When manganese(II) sulfide (P6_3/mmc) is calculated with r2SCAN, the average volume per atom is 17.0 Å3/atom. Experiment gives MnS (F-43m) a volume of 21.95 Å³/atom (diffraction).

When silver aluminium sulfide (P3m1) is calculated with derived from r2SCAN and from the RPA on the volume (on r2SCAN's orbitals), the RPA-induced shrinkage is 0.3 %.

We ran r2SCAN on a Nb2Mn3Ni(10-10) slab (P6_3/mmc) and found that its work function φ is 4.01 eV.

When BaDyCuTe3 (Cmcm) is calculated with HSE06 (remark: 4f moments left out), the total magnetic moment per atom is 0.00 Bohr magnetons per atom.